Computed values

Compound & Symmetry & Case & Functional & Remark & Result & measured \\
\hline
C14H10N4 & P-1 & - & rVV10 & doubtful & hole eff. mass (directional harmonic avg.) 2.774 mₑ & - \\
Ga7AlTeSe7 & P3m1 & at 1 GPa & r2SCAN+D3(BJ) & - & average volume per atom 24.5 Å3/atom & - \\
CaCoSb2 & P4/nmm & - & GGA-PBEsol & - & average volume per atom 22.3 Å3/atom & - \\
C13H16Ru & P-1 & at 4 GPa & HSE06+D3(BJ) & - & frequency of the lowest Γ-point optical mode (negative values denote imaginary frequencies) 59.38 cm^-1 & - \\
CuAu-ordered CuInS2 & P-4m2 & under uniaxial strain of -1% in the [110] direction & HSE & - & calculated electronic band gap 1.24 eV & unstrained CuInS2 (chalcopyrite, I-42d): band gap = 1.55 eV (direct) \\
InAsS3Se & P1 & - & PET-OMat-S (machine-learned potential) & - & E_form -0.20 eV atom⁻¹ & - \\
LiMgPdSn-type MnFeCoGa & - & +1.5% biaxial strain parallel to (001) & GGA-PBEsol & - & magnetic moment 0.76 Bohr magnetons per atom & unstrained MnFeCoGa (F-43m): saturation moment per atom = 0.8025 μB (5 K, SQUID magnetometry) \\
MnS & Fm-3m & - & HSE & not the ground state & average volume per atom 18.0 Å3/atom & volume = 17.82 Å³/atom (diffraction) \\